Simulation summary

We ran GGA-PBEsol on fluorite-type NbH2 (Fm-3m) (+2.4% uniaxial strain along [001]) and found that its mean atomic volume is 7.7 Å³ per atom. Measurements on unstrained NbH2 (Fm-3m) find a volume of 7.92 Å³/atom (diffraction).
When tetragonal TiRuAl (I4mm) is calculated with r²SCAN, the mean atomic volume is 14.7 Å³ per atom.
We ran revPBE on cubic Sc₃In (Pm3̄m) and found that its mean atomic volume is 23.8 Å³ per atom. In the lab, Sc3In (P63/mmc) shows a volume of 23.13 Å³/atom (diffraction).
When trigonal AlBNP (P3m1) is calculated with PET-OMat-S (machine-learned potential), the mean atomic volume is 11.6 Å³ per atom.
When cubic MgPdBi (F4̄3m) is calculated with PET-OMAD-S (machine-learned potential), the mean atomic volume is 22.0 Å³ per atom.
We ran PET-OMAD-S (machine-learned potential) on zinc-blende GaN (F-43m) and found that its mean atomic volume is 11.4 Å³ per atom. Experimentally, GaN (P63mc) has a volume of 11.52 Å³/atom (diffraction).
When β-SiC (under 2 GPa pressure) is calculated with GGA-PBE, the mean atomic volume is 10.4 Å³ per atom. Experiment gives SiC (F-43m) at ambient pressure a volume of 10.35 Å³/atom (diffraction).
When hexagonal Ir₃Pt (P6̄m2) is calculated with PET-OMAD-S (machine-learned potential), the mean atomic volume is 14.3 Å³ per atom.
When tetragonal In (I4/mmm) is calculated with PW91, the mean atomic volume is 27.4 Å³ per atom. When it is measured, the volume is 26.02 Å³/atom (diffraction).
When cubic ordered Rb₀.₇₅K₀.₂₅F (Pm3̄m) is calculated with rSCAN, the mean atomic volume is 21.3 Å³ per atom.
When monoclinic TiNbMo₂ (P2/m) is calculated with GGA-PBEsol, the mean atomic volume is 15.9 Å³ per atom.
When α-NaCoO₂ is calculated with GGA-PBE, the mean atomic volume is 9.8 Å³ per atom.